Calculated properties

With HSE06@PBE, we obtain for ordered Hf0.5Zr0.5Se2 in #7 (+2% (010) biaxial strain) a theoretical lowest direct band-gap energy E_dir of 1.925 eV.
In experiments on In0.5Al0.5P (alloy, F-43m), the smallest direct gap is 2.69 eV (film, 5 K). With GLLB-SC, we obtain for ordered In0.5Al0.5P in #115 (+2.4% strain along [001], no Poisson relaxation) a theoretical lowest direct band-gap energy E_dir of 2.788 eV.
Calculations on TaAg2SbO6 in #148 with HSE06@PBE yield a theoretical lowest direct band-gap energy E_dir of 3.451 eV.
Calculations on GaB3N2P2 in P3m1 (on the lattice of AlB3N2P2) with revTPSS (remark: doubtful: the gap is so narrow that the bands may be crossed or inverted) yield a theoretical lowest direct band-gap energy E_dir of 0.130 eV.
With rev-vdW-DF2, we obtain for MgGeO2 in P4/nmm a theoretical lowest direct band-gap energy E_dir of 2.243 eV.
With HSE06@PBE, we obtain for SnMgO3 in #155 (under uniaxial strain of -2.4% in the [11-20] direction) a theoretical lowest direct band-gap energy E_dir of 4.048 eV.
Experimentally, unstrained ZnO (adamantine, P63mc) has a band gap of 3.3 eV (300 K). Calculations on B1 ZnO (under uniaxial strain of +1% in the [110] direction) with PBE0@PBE yield a theoretical lowest direct band-gap energy E_dir of 4.373 eV.
With HSE06@PBE, we obtain for a sheet of CaH2O2 (-1.5% biaxial strain in its plane) a theoretical lowest direct band-gap energy E_dir of 5.370 eV.
With HSE06, we obtain for Na3SI in #221 (Pm-3m starting model) a theoretical lowest direct band-gap energy E_dir of 3.475 eV.
Calculations on WHfO5 in #26 with HSE06 yield a theoretical lowest direct band-gap energy E_dir of 3.829 eV.
Experiment gives unstrained LiBr (Fm-3m) a band gap of 7.6 eV. Calculations on wurtzite LiBr in P63mc (-1.5% uniaxial strain along [1-100]) with PBEsol yield a theoretical lowest direct band-gap energy E_dir of 4.855 eV.
With PBEsol, we obtain for CaBeO2 in #122 a theoretical lowest direct band-gap energy E_dir of 4.878 eV.
Calculations on a nanosheet of Sb2Se2Te (in-plane strain: +3%, biaxial) with PBE yield a theoretical lowest direct band-gap energy E_dir of 0.962 eV.
With B3LYP+D3(BJ)-ATM, we obtain for ordered AlP0.5As0.5 in #160 a theoretical lowest direct band-gap energy E_dir of 3.581 eV.
Calculations on HfZr3O8 in I-42m (at 12 GPa) with HSE06@PBE yield a theoretical lowest direct band-gap energy E_dir of 6.115 eV.
With GW (G0W0@PBE), we obtain for ScGaN2 in R-3m (on the lattice of InGaN2) a theoretical lowest direct band-gap energy E_dir of 3.113 eV.